CrRhF$_6$ (space group #148) | PBE | largest atomic magnetic moment 2.33 μ_B | μ$_{0M}$ 0.35 T | min(E$_{non}$-FM) − E$_{FM}$ 2 meV per magnetic atom
Ni3TeO6 (space group R3) | r2SCAN (remark: the magnetic order is undecided) | largest atomic magnetic moment 1.63 μ_B | μ$_{0M}$ 0.00 T | min(E$_{non}$-FM) − E$_{FM}$ -18 meV per magnetic atom; vs observed: ordered moment 2.03 μB (for Ni, neutron powder diffraction)
Pu$_2$MgRu (space group #123) | PBE | largest atomic magnetic moment 5.43 μ_B | μ$_{0M}$ 0.57 T | absolute value of the spin polarization at E$_F$ 45 % | min(E$_{non}$-FM) − E$_{FM}$ -5 meV per magnetic atom
KLaTc$_2$O$_6$ (space group #65) | r2SCAN | largest atomic magnetic moment 1.38 μ_B | μ$_{0M}$ 0.00 T | min(E$_{non}$-FM) − E$_{FM}$ -379 meV per magnetic atom
SrYMn$_2$O$_6$ (space group #26) | r2SCAN | largest atomic magnetic moment 2.97 μ_B | μ$_{0M}$ 0.74 T | absolute value of the spin polarization at E$_F$ 100 % | min(E$_{non}$-FM) − E$_{FM}$ 29 meV per magnetic atom
Rb$_2$VF$_6$ (space group #139) | r2SCAN+U (remark: the magnetic order is undecided) | largest atomic magnetic moment 0.78 μ_B | μ$_{0M}$ 0.08 T | min(E$_{non}$-FM) − E$_{FM}$ 0.0 meV per magnetic atom
MnHfCl$_6$ (space group #148) | r2SCAN+U+rVV10 | largest atomic magnetic moment 4.49 μ_B | μ$_{0M}$ 0.00 T | min(E$_{non}$-FM) − E$_{FM}$ -2 meV per magnetic atom
Bi$_2$TcO$_5$ (space group #12) | r2SCAN | largest atomic magnetic moment 1.20 μ_B | μ$_{0M}$ 0.00 T | min(E$_{non}$-FM) − E$_{FM}$ -199.4 meV per magnetic atom
ThFe$_2$B$_2$ (space group #139) | r2SCAN | largest atomic magnetic moment 1.58 μ_B | μ$_{0M}$ 0.00 T | absolute value of the spin polarization at E$_F$ 0.0 % | min(E$_{non}$-FM) − E$_{FM}$ -17 meV per magnetic atom
Cr(OH)$_2$ (space group #12) | r2SCAN | largest atomic magnetic moment 3.06 μ_B | μ$_{0M}$ 0.00 T | min(E$_{non}$-FM) − E$_{FM}$ -33 meV per magnetic atom
GdAg$_2$Hg$_4$ (space group #139) | r2SCAN | largest atomic magnetic moment 7.14 μ_B | μ$_{0M}$ 0.00 T | absolute value of the spin polarization at E$_F$ 0.0 % | min(E$_{non}$-FM) − E$_{FM}$ -7 meV per magnetic atom
MnScO$_3$ (space group #14) | PBE | largest atomic magnetic moment 3.02 μ_B | μ$_{0M}$ 0.00 T | min(E$_{non}$-FM) − E$_{FM}$ -56 meV per magnetic atom; vs observed: MnScO3 (hexagonal, P63cm): ordered moment 4 μB (for Mn, 4.2 K, approximate)